Simulation summary

Q: What does r²SCAN+DMFT at 600 K, paramagnetic give for Ba6RuNb9O30 (space group Cmm2) (double counting: following, bands: r2scan, kelvin: 600)?
A: The energy gap from paramagnetic DMFT is 0.0 eV, the maximum persistent local magnetic moment along one axis in the paramagnetic state (DMFT) is 0.35 Bohr magnetons and the max. local √⟨m_z²⟩ (DMFT) is 1.34 Bohr magnetons.

Task: estimate the PBEsol+DMFT at 600 K with a fixed double counting, paramagnetic result for cubic Ti$_{3}$VFe$_{4}$Sb$_{4}$ (space group P$\bar{4}$3m, no. 215) (double counting: fixed, bands: pbesol, kelvin: 600).
Answer: energy gap from paramagnetic DMFT 0.0 eV, effective mass enhancement from dynamical mean-field theory 1.85, γ$_{DMFT}$ per f.u. 105.0 mJ/(mol K²), maximum persistent local magnetic moment along one axis in the paramagnetic state (DMFT) 0.81 Bohr magnetons and max. local √⟨m_z²⟩ (DMFT) 1.91 Bohr magnetons

Task: estimate the PBEsol+DMFT at 600 K with a fixed double counting, paramagnetic result for tetragonal Sc$_{2}$TiN$_{3}$ (space group I4/mmm, no. 139).
Answer: energy gap from paramagnetic DMFT 0.0 eV, effective mass enhancement from dynamical mean-field theory 1.13, γ$_{DMFT}$ per f.u. 3.6 mJ/(mol K²), max. local √⟨m_z²⟩ (DMFT) 1.42 Bohr magnetons and maximum persistent local magnetic moment along one axis in the paramagnetic state (DMFT) 0.08 Bohr magnetons

Task: estimate the r²SCAN+DMFT at 600 K with a fixed double counting, paramagnetic result for orthorhombic VCrCo$_{2}$Si$_{2}$ (space group Pmn2$_{1}$, no. 31).
Answer: energy gap from paramagnetic DMFT 0.0 eV and long-lived local magnetic moment (DMFT) 1.42 Bohr magnetons

Q: What does r²SCAN+DMFT at 600 K with a fixed double counting, paramagnetic give for NiIr5 (space group Pmmn)?
A: The energy gap from paramagnetic DMFT is 0.0 eV, the effective mass enhancement from dynamical mean-field theory is 1.10, the γ$_{DMFT}$ per f.u. is 15.8 mJ/(mol K²), the max. local √⟨m_z²⟩ (DMFT) is 1.05 Bohr magnetons and the maximum persistent local magnetic moment along one axis in the paramagnetic state (DMFT) is 0.10 Bohr magnetons.

Q: What does r²SCAN+DMFT at 600 K with a fixed double counting, paramagnetic give for tetragonal Co$_{6}$ZnAl (space group P4/mmm, no. 123) (double counting: fixed, bands: r2scan, kelvin: 600)?
A: The energy gap from paramagnetic DMFT is 0.0 eV, the maximum persistent local magnetic moment along one axis in the paramagnetic state (DMFT) is 1.17 Bohr magnetons and the max. local √⟨m_z²⟩ (DMFT) is 1.69 Bohr magnetons.

Task: estimate the PBEsol+DMFT at 600 K with a fixed double counting, paramagnetic result for NaCo2Se2 (space group I4/mmm) (double counting: fixed, bands: pbesol, kelvin: 600).
Answer: energy gap from paramagnetic DMFT 0.0 eV, effective mass enhancement from dynamical mean-field theory 3.98, γ$_{DMFT}$ per f.u. 134.2 mJ/(mol K²), maximum persistent local magnetic moment along one axis in the paramagnetic state (DMFT) 1.56 Bohr magnetons and max. local √⟨m_z²⟩ (DMFT) 1.90 Bohr magnetons

Q: What does PBEsol+DMFT at 600 K with a fixed double counting, paramagnetic give for trigonal K$_{4}$CaTi$_{4}$Te$_{9}$ (space group P3m1, no. 156) (double counting: fixed, kelvin: 600)?
A: The energy gap from paramagnetic DMFT is 0.0 eV, the effective mass enhancement from dynamical mean-field theory is 2.10, the γ$_{DMFT}$ per f.u. is 137.7 mJ/(mol K²), the maximum persistent local magnetic moment along one axis in the paramagnetic state (DMFT) is 1.10 Bohr magnetons and the max. local √⟨m_z²⟩ (DMFT) is 1.79 Bohr magnetons.

Task: estimate the PBEsol+DMFT at 600 K with a fixed double counting, paramagnetic result for orthorhombic FeCo$_{2}$Pd$_{2}$Pt (space group Amm2, no. 38) (double counting: fixed, bands: pbesol, kelvin: 600).
Answer: energy gap from paramagnetic DMFT 0.0 eV, maximum persistent local magnetic moment along one axis in the paramagnetic state (DMFT) 2.86 Bohr magnetons and max. local √⟨m_z²⟩ (DMFT) 3.00 Bohr magnetons

Experimentally, Ti3Se4 (C2/m) has a band gap of 0 eV (metallic, no gap).
Task: estimate the r²SCAN+DMFT at 600 K with a fixed double counting, paramagnetic result for hexagonal Ti$_{3}$Se$_{4}$ (space group P6$_{3}$/m, no. 176) (double counting: fixed, bands: r2scan, kelvin: 600).
Answer: energy gap from paramagnetic DMFT 0.0 eV, effective mass enhancement from dynamical mean-field theory 1.35, γ$_{DMFT}$ per f.u. 9.6 mJ/(mol K²), maximum persistent local magnetic moment along one axis in the paramagnetic state (DMFT) 0.23 Bohr magnetons and max. local √⟨m_z²⟩ (DMFT) 1.57 Bohr magnetons

Task: estimate the PBEsol+DMFT at 600 K with a fixed double counting, paramagnetic result for rhombohedral Th$_{2}$V$_{3}$Tc (space group R$\bar{3}$m, no. 166) (double counting: fixed, kelvin: 600).
Answer: energy gap from paramagnetic DMFT 0.0 eV, effective mass enhancement from dynamical mean-field theory 1.30, γ$_{DMFT}$ per f.u. 21.3 mJ/(mol K²), maximum persistent local magnetic moment along one axis in the paramagnetic state (DMFT) 0.40 Bohr magnetons and max. local √⟨m_z²⟩ (DMFT) 1.98 Bohr magnetons

Task: estimate the PBEsol+DMFT at 600 K with a fixed double counting, paramagnetic result for CoGaNb4Te4 (space group Ibam) (double counting: fixed, bands: pbesol, kelvin: 600).
Answer: energy gap from paramagnetic DMFT 0.0 eV, effective mass enhancement from dynamical mean-field theory 1.67, γ$_{DMFT}$ per f.u. 20.2 mJ/(mol K²), maximum persistent local magnetic moment along one axis in the paramagnetic state (DMFT) 0.78 Bohr magnetons and max. local √⟨m_z²⟩ (DMFT) 1.74 Bohr magnetons

Q: What does PBEsol+DMFT at 600 K with a fixed double counting, paramagnetic give for rhombohedral MgPd$_{6}$Ga$_{8}$ (space group R$\bar{3}$, no. 148)?
A: The energy gap from paramagnetic DMFT is 0.0 eV, the effective mass enhancement from dynamical mean-field theory is 1.01, the γ$_{DMFT}$ per f.u. is 10.4 mJ/(mol K²), the max. local √⟨m_z²⟩ (DMFT) is 0.71 Bohr magnetons and the maximum persistent local magnetic moment along one axis in the paramagnetic state (DMFT) is 0.01 Bohr magnetons.

Q: What does PBEsol+DMFT at 600 K with a fixed double counting, paramagnetic give for orthorhombic VPd$_{2}$ (space group Immm, no. 71) (double counting: fixed, kelvin: 600)?
A: The energy gap from paramagnetic DMFT is 0.0 eV, the effective mass enhancement from dynamical mean-field theory is 1.50, the γ$_{DMFT}$ per f.u. is 9.2 mJ/(mol K²), the maximum persistent local magnetic moment along one axis in the paramagnetic state (DMFT) is 0.70 Bohr magnetons and the max. local √⟨m_z²⟩ (DMFT) is 2.11 Bohr magnetons.

Q: What does r²SCAN+DMFT at 600 K with a fixed double counting, paramagnetic give for tetragonal Sc$_{3}$Ti$_{2}$Co$_{2}$Pd$_{13}$ (space group P4/mmm, no. 123) (double counting: fixed, bands: r2scan, kelvin: 600)?
A: The energy gap from paramagnetic DMFT is 0.0 eV.

Q: What does r²SCAN+DMFT at 600 K with a fixed double counting, paramagnetic give for tetragonal CaNiPd$_{2}$ (space group P4/mmm, no. 123) (double counting: fixed, bands: r2scan, kelvin: 600)?
A: The energy gap from paramagnetic DMFT is 0.0 eV, the maximum persistent local magnetic moment along one axis in the paramagnetic state (DMFT) is 0.41 Bohr magnetons and the max. local √⟨m_z²⟩ (DMFT) is 0.93 Bohr magnetons.